First-principles data

KBiS2 (P-3m1) | HSE06 | computed direct band gap 2.434 eV; vs experimental value: KBiS2 (alloy, Fm-3m): band gap 1.23 eV (diffuse reflectance)
LaCu2 (I41/amd), (100) surface, 11.9 Å film | HSE06 | E_vac − EF 3.09 eV
SrAu2SnSe4(010) (I222), 7.9 Å thick | SOGGA | IP 5.53 eV
WSO2 (Cmmm) | PET-MAD-S 1.6 (machine-learned potential) | V/N 18.2 Å³ per atom
K2NiF4-type SRO214 | r2SCAN | V/N 13.6 Å³ per atom; vs experimental value: volume 13.55 Å³/atom (100 K, diffraction)
ordered MgS0.5Se0.5(110) (I-42d), 10.2 Å thick | r2SCAN | electron affinity χ 2.88 eV
HfZrNb2N4 (P-6m2), C substituting for N (next to 3 Nb and 3 Zr), 1 in 16 | r2SCAN+SOC | DOS within ~0.4 eV of EF 0.367 states/eV per atom
RhPoBr, neutral vacant polonium site (Va_Po) in a sheet, 36 atoms/cell | r2SCAN (remark: doubtful) | electron affinity χ 4.12 eV
ordered Mg0.5Hg0.5Se (P1), gold-for-mercury substitution (Au_Hg) (site 2 of 2), 12.5% Au doping | HSE06 | lattice parameter along the a axis 4.099 Å | unit-cell parameter b 6.712 Å | length of lattice vector c 8.031 Å | mean dopant-site bond length (CN = 3) 2.521 Å | volumetric strain based on volume per atom -0.375 %
MgYSn2 (I4/mmm) | HSE06 | computed energy band gap 0.00 eV
ordered InP0.125As0.875 (Pmm2), carbon-for-arsenic substitution (C_As) (site 5 of 5), 1 out of 14 | PBEsol | energy of substitution 3.21 eV
Mg2NiSi(11-20) (P63/mmc), 6.1 Å thick | LDA | E_vac − EF 4.06 eV
Mg2Pd5Au5 (C2/m) | MS-PBEl (remark: doubtful: it includes the strain energy of another functional's geometry) | enthalpy of formation -0.41 eV atom⁻¹
tetragonal perovskite strontium zirconium oxide | HSE06 | lattice parameter along the a axis 5.770 Å | length of lattice vector c 8.333 Å | crystal density 5.431 g cm⁻³ | average distance from each atom to its closest neighbor 2.193 Å | average nearest-neighbor distance around Sr (CN = 8) 2.751 Å; vs experimental value: a = 5.85, c = 8.295 Å (tetragonal, high-temperature form, above 900 C), density 5.3 g/cm³ (tetragonal perovskite, 1173 K, theoretical density)
La2RhAs2 (P63/mmc), Co substituting for Rh, 1 in 6 | HSE06 | DOS within ~0.4 eV of EF 0.289 states/eV per atom | spin polarization near the Fermi level -0.80 % | M_tot per cell 2.309 μ_B | largest local magnetic moment (spin contribution) 2.024 μ_B
Co3Al4 (R-3m) | PBEsol (remark: without LO-TO splitting) | highest phonon wavenumber at q = 0 (without LO–TO splitting) 381 cm⁻¹